[r2SCAN] orthorhombic Lu2S3 (space group Fddd) (remark: without LO-TO splitting): highest optical phonon frequency at Γ = 331 cm^-1 [experiment: Lu2S3 (R-3c): highest zone-centre phonon 312 cm⁻¹ (doped, highest Raman peak)]
[HSE12] monoclinic KRbNa2ZrS3Se (space group Cm) (remark: doubtful: the cells may differ in a second way, such as a distortion that only some of them made, so their differences needn't come from the stated change): calculated E_gap = 4.18 eV
[PET-MAD-S 1.6 (machine-learned potential)] tetragonal Nb2Ni3RhAl6 (space group I4mm), under 5 GPa: atomic volume = 13.3 Å³/atom
[PET-OMat-S (machine-learned potential)] orthorhombic Y2Ir2In (space group Immm): minimum optical phonon frequency ω_min at the Γ point (imaginary modes negative) = 77.13 cm^-1
[PBEsol] hexagonal LaCu (space group P63/mmc), in the unit cell of LaIr: (ρλ)_c = 15.18 10⁻¹⁶ Ω m²
[rVV10] rhombohedral Sn3TeSe8 (space group R-3m), +1.5% [11-20]/[0001] shear strain: average DOS within approximately ±0.4 eV of the Fermi level = 0.336 states/eV per atom, E_strained − E_unstrained = 0.160 meV/atom, τ_shear = 0.124 GPa
[PBEsol] orthorhombic Pb3O4 (space group Pbam): atomic volume = 16.6 Å³/atom [experiment: Pb3O4 (P42/mbc): volume 18.20 Å³/atom (293 K, diffraction)]
[GFN1-xTB (tight binding)] Si-III, under 8 GPa: minimum optical phonon frequency ω_min at the Γ point (imaginary modes negative) = 125.1 cm^-1
[PBEsol+SOC] rhombohedral Ir4Fe (space group R-3m): average DOS within approximately ±0.2 eV of the Fermi level = 1.004 states/eV per atom, highest spin moment of any atom = 2.512 μB, maximum absolute local orbital moment = 0.099 μB
[HSE06] Ga2NAs (space group P3m1), +1% biaxial strain in the (11-20) plane: atomic volume = 16.9 Å³/atom
[PET-OMAD-S (machine-learned potential)] Cs2PtCl2Br2 (space group Pmm2) (remark: without LO-TO splitting): highest optical phonon frequency at Γ = 314 cm^-1
[CHGNet 0.3.0 (machine-learned potential)] orthorhombic Tl3H2Cl (space group Immm), under 1.5 GPa (remark: without LO-TO splitting): highest optical phonon frequency at Γ = 869 cm^-1